Calculated properties

Q: What does r²SCAN+rVV10 give for LaYAsSe (No. 160)?
A: The mean atomic volume is 26 Å3/atom.

Q: What does r²SCAN give for MnCu12Zn3 (No. 123)?
A: The mean atomic volume is 12 Å3/atom.

Task: estimate the r²SCAN result for Ca3Sn2 (No. 127).
Answer: mean atomic volume 32 Å3/atom

Task: estimate the r²SCAN result for SrLaCuS3 (Cmcm).
Answer: mean atomic volume 24 Å3/atom

Q: What does r²SCAN give for Ta4GaSi (No. 97)?
A: The mean atomic volume is 16 Å3/atom.

Task: estimate the r²SCAN result for Li2Pd (No. 191).
Answer: mean atomic volume 14 Å3/atom
Experiment gives it a volume of 14.09 Å³/atom (diffraction).

Q: What does r²SCAN+rVV10 give for GdScCl6 (C2)?
A: The mean atomic volume is 28 Å3/atom.

Q: What does r²SCAN give for SrMg2Zn2Si2 (R-3m)?
A: The mean atomic volume is 20 Å3/atom.